Simulation summary

DFT (PBE) gives dipalladium silicide [P6_3/mmc] (3 GPa) a computed band gap of 0.00 eV. Measurements on Pd2Si (P-62m) at ambient pressure find a band gap of 0 eV (a metal, no gap).
HSE06@PBE predicts that trilithium arsenide [Fm-3m] has a computed band gap of 1.77 eV.
DFT (PBE) gives SnZrBa2O6 [P4/mmm] (-1.2% equibiaxial strain in (001)) a computed band gap of 2.15 eV. Experiment gives unstrained BaZr0.5Sn0.5O3 (alloy, Pm-3m) a band gap of 4.2 eV (UV-vis diffuse reflectance at room temperature).
DFT (PBE) predicts that Pd2TaScGe2 [R3m] has a computed band gap of 0.60 eV.
HSE06 hybrid DFT gives a sheet of GaP (on the lattice of GaAs) a computed band gap of 0.97 eV.
GW (G0W0 from PBE) predicts that tetragonal barium metatitanate (in the unit cell of PbTiO3) has a computed band gap of 3.58 eV. Experiment gives unstrained BaTiO3 (tetragonal, P4mm) a band gap of 3.2 eV.
HSE06@PBE predicts that ZnMgO2 [R3m] (uniaxial [11-20] strain of +2.4%, laterally clamped) has a computed band gap of 3.23 eV. In experiments on Mg0.5Zn0.5O (alloy), the band gap is 4.5 eV (film).
PW91 predicts that Bi2MnCa [P4/nmm] (remark: not the ground state) has a computed band gap of 0.00 eV. As measured, it has a band gap of 0 eV (a metal, no gap).
DFT (PBE) predicts that ZrZn2SiO6 [R3] has a computed band gap of 3.60 eV.
PBEsol+U gives CdZnS2 [P-4m2] a computed band gap of 1.54 eV.
DFT (PBE) predicts that hafnium(IV) carbide [P6_3mc] has a computed band gap of 0.80 eV.
AM05 predicts that HgZn5S6 [P3m1] has a computed band gap of 1.02 eV.
PBEsol+D3 gives Al2CS [P3m1] (-2.4% biaxial strain in the (11-20) plane) a computed band gap of 1.32 eV.
HSE03 predicts that CaSrAsI [Pmm2] has a computed band gap of 1.15 eV.
rSCAN predicts that In2AlPSb2 [P3m1] has a computed band gap of 0.00 eV.
HSEsol predicts that SrPbTiSnO6 [I-4m2] has a computed band gap of 4.27 eV.